Computed values

V<sub>3</sub>MoO<sub>20</sub>As<sub>4</sub> in P2
functional: r2SCAN+rVV10
magnetic moment: 0.00 μB per atom

Mo<sub>3</sub>N<sub>2</sub> in R-3m, (10-11) face
functional: DFT (PBEsol)
E<sub>vac</sub> − E<sub>F</sub>: 4.63 eV

PdCuRbS<sub>5</sub> in P2<sub>1</sub>/m
functional: r2SCAN+rVV10
mean atomic volume: 21.6 A^3/atom

elpasolite-type N<sub>2</sub>H<sub>8</sub>NaInF<sub>6</sub>
functional: HSE06 hybrid DFT
calculated energy gap: 7.66 eV

Mg<sub>3</sub>Se<sub>2</sub>S in Cmc2<sub>1</sub>
functional: derived from HSE06, and from the study of self-trapping (r2SCAN, with the carrier's self-interaction removed), with any spin-orbit correction
calculated band gap (including any spin-orbit correction) minus the self-trapped hole level depth: 2.08 eV

NbNiSr<sub>2</sub>O<sub>6</sub> in I4/m, neutral oxygen vacancy (V<sub>O</sub>)
functional: r2SCAN meta-GGA
total magnetic moment change ΔM upon vacancy formation: 2 Bohr magnetons

SnAu<sub>3</sub> in I4/mmm
functional: r2SCAN meta-GGA
ΔH<sub>f</sub>: 0.01 eV per atom

2H-cadmium iodide
functional: r2SCAN+rVV10
calculated energy gap: 2.75 eV
observed: band gap 3.48 eV (an indirect gap, at 77 K, by optical absorption, on a single crystal)

Al<sub>2</sub>Nb<sub>3</sub>TiC<sub>2</sub> in P3m1, (10-10) face
functional: the study of adsorption in HSE06+D4 (starting from r2SCAN's structures)
ΔE_O* (HSE06+D4): -2.525 eV

pyrite-type nickel diarsenide
functional: r2SCAN meta-GGA
magnetic moment: 0.00 μB per atom

palladium selenite in C2/m
functional: r2SCAN+rVV10
mean atomic volume: 14.5 A^3/atom
observed: PdSeO3 (P21/m): volume 15.14 Å³/atom (193 K, diffraction)

Rb<sub>4</sub>PrBiI<sub>10</sub>O<sub>30</sub> in C2
functional: r2SCAN meta-GGA
bulk modulus B<sub>0</sub>: 30 GPa

ternary skutterudite Ge3Ir2S3 in R-3, neutral S vacancy, S-rich
functional: r2SCAN meta-GGA
formation energy: 3.68 eV

RuTa<sub>5</sub> in C2/m
functional: r2SCAN meta-GGA
magnetic moment: 0.00 μB per atom

Pb<sub>3</sub>BaO<sub>4</sub> in P-62c
functional: HSE06 hybrid DFT
calculated direct band gap: 2.92 eV

C40 tungsten disilicide
functional: r2SCAN+rVV10
shear elastic modulus: 169 GPa
Young's modulus: 410 GPa
observed: WSi2 (I4/mmm): shear modulus 204 GPa, Young's modulus 467.9 GPa

ordered AlSb<sub>0.5</sub>P<sub>0.5</sub> in I-42d
functional: r2SCAN+rVV10
surface energy of the most stable (001) termination: 1.188 J/m^2

Ir<sub>3</sub>Ba<sub>2</sub>O<sub>8</sub> in C2/m
functional: r2SCAN+rVV10
ΔH<sub>f</sub>: -1.61 eV per atom

ordered Sr<sub>0.5</sub>Ca<sub>0.5</sub>HfO<sub>3</sub> in Imm2
functional: r2SCAN meta-GGA
crystal density: 7.27 g cm⁻³
formation energy ΔE<sub>cp</sub> relative to the most competing phases: 20 meV per atom
E<sub>coh</sub>: 7.00 eV per atom

tin disulfide in Fd-3m, cobalt incorporated on the tin sublattice (Co<sub>Sn</sub>)
functional: the study of a defect (r2SCAN, against HSE06's band edges)
ΔH<sub>f</sub> of the defect at E<sub>F</sub> = E<sub>VBM</sub> + E<sub>g</sub>/2 in its most favorable growth limit: 1.01 eV

NbTiBiO<sub>6</sub> in Pna2<sub>1</sub>
functional: r2SCAN meta-GGA
shear elastic modulus: 78 GPa
Young's modulus: 196 GPa

Zr<sub>2</sub>CsBr<sub>9</sub> in P2/c, niobium incorporated on the zirconium sublattice (Nb<sub>Zr</sub>)
functional: the study of a defect in HSE06 (on r2SCAN+rVV10's structures)
acceptor transition level of the defect above the valence band maximum (HSE06): 3.27 eV
distance of the deepest charge transition level from the closer band edge, calculated with HSE06: 1.58 eV
dopant donor level below the CBM (HSE06): 2.13 eV

Ta<sub>3</sub>B<sub>2</sub> in P4/mbm, (210) face
functional: r2SCAN meta-GGA
surface energy: 3.57 J/m^2

β-gallium(II) sulfide in P6<sub>3</sub>/mmc
functional: r2SCAN+D4
mean atomic volume: 21.6 A^3/atom
observed: volume 21.57 Å³/atom (diffraction)